Simulation summary

When CaCr4O7 (space group C2/c, no. 15) is calculated with r2SCAN meta-GGA, the magnetic moment is 1.0 μ_B/atom. We ran GGA-PBE on CoPt3Cu3 (space group Imm2, no. 44) and found that its magnetic moment is 0.3 μ_B/atom. When Sb4FeAl7O18 (space group P2, no. 3) is calculated with r2SCAN meta-GGA, the magnetic moment is 0.2 μ_B/atom. When FeTe (space group Cmcm, no. 63) is calculated with WC, the magnetic moment is 0.0 μ_B/atom. We ran GGA-PBEsol on Cu2CdPbO4 (space group P4mm) and found that its magnetic moment is 0.0 μ_B/atom. We ran GGA-PBEsol on MnCo3PbSi3 (space group R3, no. 146) and found that its magnetic moment is 0.3 μ_B/atom. When an isolated sheet of TiVTe4 is calculated with GGA-PBE, the magnetic moment is 0.2 μ_B/atom. We ran GGA-PBEsol on La2FeScO6 (space group P4/mmm, no. 123) (external pressure of 20 GPa) and found that its magnetic moment is 0.2 μ_B/atom. We ran GGA-PBEsol on an isolated sheet of ReTe2 (in the unit cell of WTe2) and found that its magnetic moment is 0.3 μ_B/atom. We ran r2SCAN meta-GGA on MnSbO2F2 (space group C2/c, no. 15) and found that its magnetic moment is 0.7 μ_B/atom. When V2S3Se (space group P-6m2, no. 187) (in the unit cell of Mo2S3Se) is calculated with PBE+D3(BJ), the magnetic moment is 0.3 μ_B/atom. We ran GGA-PBEsol on FePtNi2 (space group Pmm2) (+1.5% uniaxial strain along [100], other dimensions held) and found that its magnetic moment is 1.2 μ_B/atom. We ran GGA-PBEsol on MoVS4 (space group P-6m2, no. 187) (ε = +2% along [1-100], all other strain components zero) and found that its magnetic moment is 0.1 μ_B/atom. We ran HSE03 on Sr2GeReO6 (space group P-3m1, no. 164) (remark: not the ground state) and found that its magnetic moment is 0.3 μ_B/atom. Measurements on unstrained SrRuO3 (orthorhombic perovskite, Pnma) find a saturation moment per atom of 0.32 μB (single crystal, magnetization). When SrRuO3 (space group I4/mcm) (+1.6% biaxial strain in the (001) plane) is calculated with GGA-PBEsol, the magnetic moment is 0.3 μ_B/atom. When L12 Fe3Ni ((111) biaxial strain, ε = -3.6%) is calculated with GGA-PBEsol, the magnetic moment is 1.3 μ_B/atom. We ran GGA-PBEsol on YGdO3 (space group P3m1, no. 156) and found that its magnetic moment is 1.4 μ_B/atom. We ran PBEsol+U on CuCrSnS4 (space group Imma, no. 74) ([100], [001] shear strain component = +4.5%) and found that its magnetic moment is 0.0 μ_B/atom. Experiment gives Fe3Se4 (C2/m) a saturation moment per atom of 0.0986 μB (ordered NiAs type). We ran GGA-PBE on Fe3Se4 (space group C2/m) and found that its magnetic moment is 0.5 μ_B/atom. We ran r2SCAN meta-GGA on VC (space group P-6m2) (+1% biaxial strain in the (0001) plane) and found that its magnetic moment is 0.4 μ_B/atom. We ran PW91 on MnCoNi2 (space group Pmmm, no. 47) and found that its magnetic moment is 0.0 μ_B/atom. We ran r2SCAN meta-GGA on W2Mn3Si (space group P63/mmc, no. 194) (FM spin arrangement) and found that its magnetic moment is 0.8 μ_B/atom. When SbVSe4 (space group P-6m2, no. 187) (magnetic moments reversed on every other (0001) plane) is calculated with PBE+D3(BJ), the magnetic moment is 0.0 μ_B/atom. We ran GGA-PBE on CuMn4AlSe8 (space group F-43m, no. 216) and found that its magnetic moment is 1.1 μ_B/atom.